Calculated properties

Formula  Symmetry  experiment  Method  Calculated band gap [eV]
BaHf(BO3)2  R-3, rhombohedral  -  HSE06  6.6
CdAs4  P2_1/c, monoclinic  -  HSE06  0.3
TlAgMg24Cd6O32  Cm, monoclinic  -  r²SCANh  1.9
Pb3MgSe4  Cmmm, orthorhombic  -  HSE06  0.7
NaSr4GdAg6(AsO4)6  P1  -  r2SCAN  2.0
AlHfF7  P2_1/c, monoclinic  -  DD-RSH-CAM with spin-orbit coupling  13.3
BaO  P6_3/mmc, hexagonal  BaO (Fm-3m): band gap = 3.95 eV  HSE06  3.5
SrPbS2  I4_1/amd, tetragonal  -  G0W0 with spin-orbit coupling  1.9
MgGe(BO3)2  R-3  -  HSE06  6.6
Ca5In2Sb6  Pbam, orthorhombic  optical gap = 0.64 eV (Ca5Ga2As6 type, optical absorption)  HSE06  0.6
ordered Ga0.5Al1.5Te3  P2_1, monoclinic  -  DD-r²SCANH with spin-orbit coupling  2.1
WO3  P-3m1, trigonal  WO3 (phase not stated): band gap = 2.8 eV (indirect, approximate)  HSE06  3.5